First-principles data

DFT-PBEsol run on HfSi8Ti3 [Amm2], -3% (100) biaxial strain, out-of-plane dimension fixed finished: mean NN distance = 2.466 angstrom, shortest Si nearest-neighbour distance = 2.358 angstrom, maximum distance from Si to its first-shell neighbors = 3.046 angstrom
DFT-PBEsol run on Au finished: B_0 = 173 GPa; vs expt.: bulk modulus = 169 GPa (polycrystal, hard-drawn)
DFT-PBEsol run on Fe2MnNi9 [P4/mmm], under biaxial strain of -0.8% in the (001) plane finished: magnetic moment = 1.19 μ_B/atom
PW91 run on antifluorite Mg2Pb, -3% uniaxial strain parallel to [001] (remark: without LO-TO splitting) finished: ω_max(Γ) = 223 cm-1
DFT-PBE run on Al2As3GaInP [Pm], under biaxial strain of +0.5% in the (001) plane finished: volume per atom = 24.5 A^3/atom
DFT-r2SCAN run on In3NP2 [P3m1] (remark: without LO-TO splitting) finished: ω_max(Γ) = 503 cm-1
optB86b-vdW run on CaO6SrTi2 [P4/mmm], using the BaCaTi2O6 cell parameters (remark: doubtful) finished: hole conductivity effective mass (directional harmonic mean) = 1.193 m_e
revPBE run on MoReSTe3 [P3m1] finished: average DOS within approximately ±0.2 eV of the Fermi level = 0.524 states/eV per atom
DFT-PBEsol run on AsGa2InP2 [P3m1] finished: hole conductivity effective mass (directional harmonic mean) = 0.123 m_e
MACE-MPA-0 (machine-learned potential) run on cubic BaZrO3 [Pm-3m], started as Pm-3m finished: E_f = -3.38 eV/atom; vs expt.: formation enthalpy = -1779.5 kJ/mol, or -3.6886 eV/atom (298 K)
BLYP run on HfNbO4 [P-4m2], +1.5% uniaxial strain parallel to [100] finished: volume per atom = 11.6 A^3/atom
SevenNet-0 (machine-learned potential) run on Si3TiV4 [I4/mcm], +3% (001) biaxial strain, out-of-plane dimension fixed finished: energy relative to the unstrained structure = 29.73 meV per atom, average in-plane normal stress (+ tensile, − compressive) = 10.87 GPa
DFT-PBEsol run on NiSi4Ti [P4/mmm] finished: average DOS within approximately ±0.2 eV of the Fermi level = 0.353 states/eV per atom, VRH shear modulus G = 98.39 GPa, VRH-averaged elastic modulus E = 241.9 GPa, elastic constant C11 = 242.5 GPa, elastic constant C12 = 93.40 GPa, elastic constant C13 = 100.4 GPa
DFT (LDA) run on S3Se5Ti3W [Pm] (remark: doubtful: it includes the strain energy of another functional's geometry) finished: E_f = -1.01 eV/atom
r2SCAN+D3(BJ) run on Mg2AsCl [P3m1] finished: softest optical mode frequency at q = 0 (negative if unstable) = 79.30 cm-1
PET-OMat-S+D3(BJ) (machine-learned potential) run on Ag2NbO6Ta [R3], +2% (0001) biaxial strain, out-of-plane dimension fixed finished: energy relative to the unstrained structure = 9.371 meV per atom, average in-plane normal stress (+ tensile, − compressive) = 5.734 GPa
DFT-PBE run on rhombohedral Sb [R-3m], +1% biaxial strain in the (0001) plane (remark: without LO-TO splitting) finished: ω_max(Γ) = 142 cm-1; vs expt.: unstrained Sb (A7 (Sb-I), R-3m): highest zone-centre phonon = 149.8 cm⁻¹ (300 K, Raman spectroscopy)
DFT (LDA) run on PbSrCuO3 [Imm2], on the lattice of BaSrCuO3 finished: mean NN distance = 2.130 angstrom, ⟨d_NN⟩ (Pb site, 7-fold coordination) = 2.641 angstrom
SevenNet-l3i5 (machine-learned potential) run on BaSr2O3 [P-3m1], -3% uniaxial strain along [0001], other dimensions held (remark: without LO-TO splitting) finished: ω_max(Γ) = 410 cm-1
DFT-PBEsol run on Li2O6SbTa [R3] finished: volume per atom = 10.4 A^3/atom
SevenNet-l3i5 (machine-learned potential) run on AlBa3NbO7 [I4mm] finished: softest optical mode frequency at q = 0 (negative if unstable) = -33.47 cm-1
revPBE run on dhcp Al [P63/mmc], +3% biaxial strain in the (0001) plane, other dimensions held finished: average DOS within approximately ±0.2 eV of the Fermi level = 0.434 states/eV per atom, Fermi velocity averaged over the Fermi surface = 12.79 10⁵ m/s, energy relative to the unstrained structure = 15.71 meV per atom, average in-plane normal stress (+ tensile, − compressive) = 4.518 GPa
DFT-r2SCAN run on Zr3Si3P8 [P-6], at 20 GPa finished: volume per atom = 15.0 A^3/atom
HSE06+D3(BJ) run on Ga4PAs2Sb [P1], P1 order with 80% unlike pairs finished: computed band gap = 1.18 eV
DFT-PBE run on CuAu-type InMg (remark: without LO-TO splitting) finished: ω_max(Γ) = 186 cm-1
DFT-PBE run on HfSi7C8 [P3m1] finished: density ρ = 4.381 g cm⁻³, mean NN distance = 1.914 angstrom, unit cell dimension a = 3.147 angstrom, c-axis lattice parameter = 20.82 angstrom, ⟨d_NN⟩ (Hf site, 4-fold coordination) = 2.105 angstrom
PET-OMat-S (machine-learned potential) run on Hg3SeTe3Zn [P4/mmm] finished: E_f = -0.02 eV/atom
DFT-HSE06 run on CuAlO2 [I4mm], at 8 GPa finished: computed band gap = 0.00 eV
DFT-r2SCAN run on NaScZn4P4 [P2/m] (remark: without LO-TO splitting) finished: ω_max(Γ) = 343 cm-1
PET-OMAD-S (machine-learned potential) run on N6Ti5Zr [C2/m], +0.5% uniaxial strain parallel to [100] finished: energy relative to the unstrained structure = 0.243 meV per atom, uniaxial stress (tension positive) = 1.597 GPa
PBE+U run on NiO6OsSr2 [I4/m] finished: magnetic moment = 0.40 μ_B/atom
DFT-HSE06 run on Nb2S8TiV [Cm], under biaxial strain of +2% in the (001) plane finished: largest single-site spin moment (m_max) = 1.582 Bohr magnetons